Calculated properties

## Ba6Fe8S15 (I4/m)
r²SCAN and PBEsol+U results
ε_s: 27.3

## cubic monocalcium silicate perovskite
DFT-r2SCAN results
ε_s: 19.9
observed: CaSiO3 (wollastonite, P-1): static permittivity = 6.6

## YBiO4 (P21/c)
DFT-r2SCAN results
ε_s: 18.9

## Rb2(OH)Br (P2_1/m)
r²SCAN and r²SCAN+rVV10 results
ε_s: 5.5

## Cs2AgInCl6 double perovskite (Fm-3m)
r²SCAN and r²SCAN+rVV10 results
ε_s: 7.9

## barium metasilicate (BaSiO3) (C2/c)
DFT-r2SCAN results
ε_s: 7.7
observed: BaSiO3 (P212121): static permittivity = 11.1 (polycrystal, 92.4% dense, Hakki-Coleman resonator)

## Li10B14O25Cl2 (F23)
DFT-r2SCAN results
ε_s: 8.1

## Zr3O3N2 (Cm)
DFT-r2SCAN results
ε_s: 19.0

## CaBiO3 (R3)
DFT-r2SCAN results
ε_s: 21.8

## defect chalcopyrite zinc indium telluride
r²SCAN and r²SCAN+rVV10 results
ε_s: 11.6

## LiNbO2 (P63/mmc)
DFT-r2SCAN results
ε_s: 14.8

## NH4Ni(HCO2)Cl2 (C2/c)
r²SCAN+U+rVV10 and HSE06 results
ε_s: 5.4

## AuF4 (Fdd2)
r²SCAN and HSE06 results
ε_s: 5.3

## CaAgScF6 (P42nm)
DFT-r2SCAN results
ε_s: 7.2

## BaAl2Te4 (P4/nbm)
r²SCAN and r²SCAN+rVV10 results
ε_s: 9.3

## wurtzstannite copper zinc silicon selenide
DFT-r2SCAN results
ε_s: 10.1

## La2Pt2O7 (Fd-3m)
DFT-r2SCAN results
ε_s: 16.2

## MgScInS4 (Imma)
DFT-r2SCAN results
ε_s: 13.4

## Ba4Zr3S10 (I4/mmm)
r²SCAN and r²SCAN+rVV10 results
ε_s: 62.2

## NaSiBO4 (P6_3)
DFT-r2SCAN results
ε_s: 6.4

## Ag4ZrSe4 (I-42m)
r²SCAN and r²SCAN+rVV10 results
ε_s: 8.6

## BaZrN2 (P4/nmm)
DFT-r2SCAN results
ε_s: 30.0

## PbB5O7F3 (Cmc2_1)
DFT-r2SCAN results
ε_s: 7.8

## lithium cerium tetraphosphate (LiCeP4O12) (C2/c)
r²SCAN+U and HSE06 results
ε_s: 6.3

## Mg4Sb2O9 (P-3c1)
DFT-r2SCAN results
ε_s: 9.2

## hexagonal KSF (P6_3mc)
DFT-r2SCAN results
ε_s: 5.5

## CaAl4O7 (C2/c)
DFT-r2SCAN results
ε_s: 8.7
observed: static permittivity = 8.45 (powder, microwave dielectric measurement)

## MgZn2Te3 (Cc)
r²SCAN and r²SCAN+rVV10 results
ε_s: 9.2

## SrMg2MoN4 (Pmn2_1)
DFT-r2SCAN results
ε_s: 10.7

## 4H-stannic sulfide (P6_3mc)
r²SCAN and r²SCAN+rVV10 results
ε_s: 13.0
observed: SnS2 (P-3m1): static permittivity = 6.2 (along c)

## Cs3W2Cl9 (P6_3/mmc)
r²SCAN+U+rVV10 and HSE06 results
ε_s: 5.3

## La2SiO4Te (Pbcm)
DFT-r2SCAN results
ε_s: 21.4